Calculated properties

- wurtzite indium(III) nitride in No. 186, shear strain of +1.5% between the [1-100] and [0001] directions: HSE06 calculated direct gap Eg,dir 0.673 eV [expt.: unstrained InN (wurtzite, P63mc): band gap 0.7 eV (298 K, approximate)]
- Ca2CuSi in No. 38: r2SCAN volume per atom 24 Å³ per atom
- LaGaSe2 in P21, +1% biaxial strain in the (001) plane: SCAN calculated E_gap 0.9 eV
- Mo3C2 in R-3c: LDA volume per atom 11 Å³ per atom
- TiGe in No. 63: WC calculated E_gap 0.0 eV
- Ba2Ir2CoRhB4 in No. 21: r2SCAN+rVV10 mean density of states in a window of roughly ±0.4 eV centred on EF 0.287 states/eV per atom, formation energy referenced to the I-4m2 phases of BaIrRhB2 and BaIrCoB2 4.002 meV atom⁻¹
- Zn3IrAu2 in No. 123: PBEsol bulk modulus 164 GPa
- ZrMn2O6 in No. 162: MACE-MPA-0 (machine-learned potential) (remark: not the ground state) lowest optical-branch frequency at the BZ center (negative for an imaginary mode) 144.1 cm⁻¹
- Ru4NiPd3P4 in No. 215: SevenNet-0 (machine-learned potential) volume per atom 14 Å³ per atom
- InGa3BAs5 in No. 160: r2SCAN+SOC volume per atom 22 Å³ per atom
- LaPd4Ag2 in No. 139: HSE06 calculated E_gap 0.0 eV
- Fr2CdH4 in No. 139: WC calculated direct gap Eg,dir 1.567 eV
- A15 Nb3In: r2SCAN lattice parameter a 5.309 Å, calculated density 8.733 g/cc, mean nearest-neighbour (NN) spacing 2.733 Å, minimum distance from In to its nearest neighbors 2.968 Å, first-shell In bond distance (max.) 2.968 Å [expt.: a = 5.303 Å (experimental column of Table I)]
- Ru3ZnGe2 in No. 123: r2SCAN+SOC volume per atom 14 Å³ per atom
- ZrNbAl4 in No. 216: rSCAN volume per atom 17 Å³ per atom
- ZrTiSe3S3 in No. 6: HSE06+D3(BJ) calculated E_gap 1.1 eV
- Lu6TeO12 in No. 148, constrained to the Y6TeO12 lattice: HSE06 calculated E_gap 4.6 eV
- ThCr2Si2-type LaNi2As2, (001) in-plane biaxial strain of +0.75%: HSE06 calculated E_gap 0.0 eV
- aluminium (Al) in No. 166: PET-OMat-S (machine-learned potential) volume per atom 24 Å³ per atom [expt.: Al (Fm-3m): volume 16.41 Å³/atom (diffraction)]
- MgAu6In in No. 187: PET-OMAD-S (machine-learned potential) (remark: without LO-TO splitting) top zone-centre optical mode 217 cm⁻¹
- Li2BaTiO4 in I-42m: HSE06 (remark: without LO-TO splitting) top zone-centre optical mode 744 cm⁻¹
- Ti6PdPt in Pm-3, +1.5% biaxial strain in the (110) plane: r2SCAN mean density of states in a window of roughly ±0.2 eV centred on EF 1.222 states/eV per atom, energy difference ΔE with respect to the unstrained lattice 4.114 meV atom⁻¹, direction-averaged in-plane stress σip (positive for tension) 2.752 GPa
- ordered Si0.5Sn0.25Ge0.25 in No. 9, +1% [001] uniaxial strain: SevenNet-0 (machine-learned potential) volume per atom 25 Å³ per atom
- HfNb3Si2C6 in No. 156, constrained to the HfTi3Si2C6 lattice: PBEsol (remark: without LO-TO splitting) top zone-centre optical mode 767 cm⁻¹
- KBiF4 in P4/mmm: PBEsol lowest optical-branch frequency at the BZ center (negative for an imaginary mode) 64.22 cm⁻¹, average high-frequency dielectric constant 2.773, directionally averaged long-wavelength refractive index 1.665, birefringence n∥ − n⊥ relative to the optic axis -0.151
- Ti2Cr in No. 63, +2.4% [010] uniaxial strain: PBEsol volume per atom 15 Å³ per atom
- InAl4N2As3 in No. 160, constrained to the InAl4N2P3 lattice: PET-OMat-S (machine-learned potential) lowest optical-branch frequency at the BZ center (negative for an imaginary mode) 29.15 cm⁻¹
- MgPd2Ga in No. 225: RPA@r2SCAN E_f -0.7 eV per atom
- VTiSi in P4/nmm: PET-OMat-S (machine-learned potential) E_f -0.4 eV per atom
- TiAl3-type NbGa3: r2SCAN lowest optical-branch frequency at the BZ center (negative for an imaginary mode) 85.98 cm⁻¹
- BeZn3S4 in P3m1: PET-OMAD-S+D3(BJ) (machine-learned potential) Hill-averaged shear modulus GH 37.59 GPa, modulus of elasticity (Hill average) 98.36 GPa, elastic tensor component C11 133.9 GPa, elastic tensor component C12 62.75 GPa, elastic tensor component C13 51.65 GPa, elastic tensor component C33 171.8 GPa
- Zr2Co3Al in No. 166: PBEsol E_f -0.5 eV per atom